Simulation summary

At the HSE06 level, the Ti2WAl(110) surface (No. 123) (4.6 Å film) shows a calculated energy gap of 0.00 eV.
According to HSE06, a (001) thin film of RbNaCdO2 (about 7 Å thick (on the ordered crystal's own axes), with K for the outermost Rb) has a calculated energy gap of 2.65 eV.
At the r2SCAN level, a (110) thin film of MnPtCuAl (about 11 Å thick, with Ga for the outermost Al) shows a calculated energy gap of 0.00 eV.
At the r2SCAN level, La2Cu3Ga6 (No. 189) shows a calculated energy gap of 0.00 eV.
According to HSE06, the Rb2LaOsO6(110) surface (No. 225) (12.1 Å film) has a calculated energy gap of 0.00 eV.
In experiments on LiCaMgSiN3 (C2/m), the band gap is 4.6 eV (powder, doped, UV/vis reflectance edge). At the DD-r²SCANH level, LiCaMgSiN3 (C2/m) shows a calculated energy gap of 4.97 eV.
According to PBEsol, the HfAu2Zn(110) surface (No. 225) (6.9 Å film) has a calculated energy gap of 0.00 eV.
At the GW (G0W0 from r²SCAN) level, the Ba4SbTe2Br(100) surface (No. 139) (6.9 Å film) shows a calculated energy gap of 2.70 eV.
According to HSE06, InAl4P4Sb (Imm2) has a calculated energy gap of 0.79 eV.
At the r2SCAN level, the (001) surface of RbO3 (P21/c) (11.2 Å film) shows a calculated energy gap of 0.75 eV.
According to HSE06, K4Ta3BiO12 (No. 229) has a calculated energy gap of 2.22 eV.
At the GW (G0W0 from r²SCAN) level, Cs2CdPb (Cmcm) shows a calculated energy gap of 0.80 eV.
Experiment gives bulk Al2O3 (θ, C2/m) a band gap of 7.4 eV. At the HSE06@PBE level, the θ-aluminum oxide(100) surface (No. 12) (17.2 Å film) shows a calculated energy gap of 6.23 eV.
According to HSE06, the MnFe2Ni(110) surface (No. 99) (6.9 Å film) has a calculated energy gap of 0.00 eV.
According to HSE03+SOC, an atomically thin sheet of NbNi2Te2Se (No. 11) (2 layers) has a calculated energy gap of 0.00 eV.
According to HSE06, CuAgBiO4 (No. 2) (remark: doubtful) has a calculated energy gap of 0.31 eV.